DFT results

[HSE06] Rb2CdF2Br2 (space group I4/mmm), on the lattice of Rb2CdF2Cl2: calculated electronic band gap = 4.69 eV
[GGA-PBEsol] AuNa3O (space group Pm-3m, no. 221), (001) biaxial strain, ε_∥ = +3%, ε_⊥ = 0: calculated electronic band gap = 0.98 eV
[r2SCAN+D4] ZnCd2Se3 (space group Imm2, no. 44): calculated electronic band gap = 1.19 eV [experiment: ZnCd2Se3 (alloy, P63mc): band gap = 1.99 eV (295 K, photoluminescence)]
[DD-r2SCANH] Cs2K2Mg4SbAs3 (space group I4mm), -1.5% biaxial strain in the (001) plane: calculated electronic band gap = 2.06 eV